crystal & symmetry & system & experimental value & method & remark & result \\
\hline
GeSi₅ & I4̄m2 & As_Si defect (site 1 of 3), on 1 of 25 sublattice sites & - & PBEsol & doubtful: the k-points may have missed a band edge, or a crossing of bands & computed widest gap in the density of states around E_F 0.465 eV \\
Ge₂Si₃ & Cm & Sb_Si defect (site 4 of 6), on 1 of 18 sublattice sites & - & r²SCAN & - & computed widest gap in the density of states around E_F 0.664 eV; computed E_gap (HOMO-LUMO) 0.000 eV \\
La₂OS₂ & P2₁/c & - & - & PBEsol & doubtful & m_h* (harmonic average over directions) 0.866 m₀ \\
Ge₄Se₃Te & R3m & - & - & PET-OMAD-S (machine-learned potential) & - & stiffness matrix element C44 34.63 GPa; highest Gamma-point phonon wavenumber of the calculated cell 156.4 1/cm; mixing energy relative to GeTe and GeSe in the R3m structure 20.55 meV/atom; Hill-averaged Poisson ratio 0.247; longitudinal wave speed c_L in a polycrystal 3.424 km/s; polycrystalline shear wave velocity 1.985 km/s \\
Hf3TiN4 & P-1 & V substituting for Hf (site 2 of 2), under +1.5% of biaxial strain in the (010) plane ({110} on the underlying cubic axes), 1 in 12 & - & PBE & - & density of states within about 0.4 eV of the Fermi energy 0.398 states/eV per atom; spin polarisation near the Fermi level 1.39 % \\
Ag₆AsPS₈ & Pm & - & - & r²SCAN & - & m_h* (harmonic average over directions) 0.882 m₀ \\
As₃In₄N(112̄0) surface & R3m & 10.2 Å thick film & - & LDA & - & specific surface energy 0.41 J/m² \\
C₂GeSi₃(1 0 0) surface & Imm2 & 4.8 Å thick film & - & PET-OMAD-S (machine-learned potential) & - & specific surface energy 1.78 J/m² \\
Cu₃Zn₂ & Immm & - & - & PET-OMat-S (machine-learned potential) & - & minimum optical phonon frequency ω_min at the Γ point (imaginary modes negative) 88.26 1/cm \\
AlNbRu₂(1 1 0) surface & P4/mmm & 6.6 Å thick film & - & PW91 & - & electron work function 4.68 eV \\
W2CTa & R-3m & Bi substituting for Ta, 1 in 7 & - & SevenNet-l3i5 (machine-learned potential) & - & substitution energy E_sub 1.71 eV \\
wurtzite cadmium sulfide(112̄0) surface & - & 6.2 Å thick film & CdS (P63mc): ionisation energy = 7.26 eV (photoemission) & PBEsol & - & ionization potential (IP) 6.09 eV \\
Cu₂Pt & P2₁/m & - & - & r²SCAN & - & formation energy from the elements -0.14 eV/atom \\
3C-silicon carbide & - & - & longitudinal speed of sound = 11.2 km/s (cubic), Debye temperature = 1200 K (3C, 300 K); SiC (phase not stated): transverse speed of sound = 7.6 km/s (macroscopically isotropic) & CHGNet 0.3.0 (machine-learned potential) & - & longitudinal wave speed c_L in a polycrystal 9.364 km/s; polycrystalline shear wave velocity 3.736 km/s; Debye temperature from elastic wave velocities 575.7 K \\
α-Ga₄GeO₈ & C2/m & Oᵢ[0] defect, 26-atom supercell & - & PBE & - & maximum host-atom displacement Δr_max 0.931 Å \\
CGe₆Si & P3m1 & In_Ge defect (site 3 of 6), on 1 of 24 sublattice sites & - & PBE & doubtful: it includes the strain energy of another functional's geometry & substitution energy E_sub 0.92 eV \\
AuCu₂Sn(0 0 1) surface & Cmcm & 8.8 Å thick film & - & PBEsol & - & specific surface energy 0.96 J/m² \\
BiFeLaO₆Sc & R3 & - & - & r2SCAN+rVV10 & not the ground state & net magnetic moment μ 0.50 μ_B/atom \\
WC-type vanadium nitride & P6̄m2 & - & VN (Fm-3m): volume = 8.77 Å³/atom (diffraction) & LDA & - & cell volume per atom 8.2 Å³ per atom \\
C₇Hf₃NNb₅ & Amm2 & - & - & PBE & - & density of states within about 0.4 eV of the Fermi energy 0.312 states/eV per atom \\
Cu₅Ni(1 0 0) surface & C2/m & 11.4 Å thick film & - & PBE & - & specific surface energy 1.57 J/m² \\
WP2 & Cmc21 & (010) surface, 22.4 Å film & - & rev-vdW-DF2 & - & electron work function 5.09 eV \\
TaNbCN & Cm & - & - & PET-OMAD-S (machine-learned potential) & - & bulk modulus 285 GPa \\
CrFeNb₂ & P4/mmm & - & - & PBEsol & - & density of states within about 0.2 eV of the Fermi energy 0.689 states/eV per atom; mean Fermi velocity ⟨v_F⟩ 2.824 10⁵ m/s; spin polarisation near the Fermi level 15.38 %; maximum site-projected spin moment 0.548 μ_B \\
Mo₂SeTe₃ & P3m1 & V_Se[0] defect, 24-atom supercell & - & rev-vdW-DF2 & - & net μ_spin per cell 0.029 μ_B; maximum site-projected spin moment 0.008 μ_B \\
alpha-KHF2 & I4/mcm & (100) surface, 14.0 Å film & - & PBEsol & - & conduction band minimum below the vacuum level 1.41 eV \\
C₂SiTi(112̄0) surface & P3m1 & 4.9 Å thick film & - & PBEsol & - & conduction band minimum below the vacuum level 3.87 eV \\
ClV₂ & C222 & - & - & PBE & - & density of states within about 0.2 eV of the Fermi energy 1.050 states/eV per atom; mean Fermi velocity ⟨v_F⟩ 2.261 10⁵ m/s \\
Fe & - & (111) film, about 8 Å thick, with Ru for the outermost Fe & - & PBEsol & - & density of states within about 0.2 eV of the Fermi energy 1.190 states/eV per atom; spin polarisation near the Fermi level 7.44 %; maximum site-projected spin moment 1.291 μ_B \\
aluminum arsenide & Cmc2₁ & with -1% equibiaxial strain applied parallel to (101̄0) & - & PBEsol & - & lattice constant a 3.971 Å; b-axis lattice constant 6.995 Å; cell parameter along the c axis 6.527 Å \\
Bi₃SbTe₆ & - & isolated sheet & - & PBE0@PBE & - & computed widest gap in the density of states around E_F 1.823 eV; computed E_gap (HOMO-LUMO) 1.823 eV \\
orthorhombic ruthenium diboride & - & Ag_Ru defect, on 1 of 16 sublattice sites & - & r²SCAN & - & density of states within about 0.4 eV of the Fermi energy 0.257 states/eV per atom \\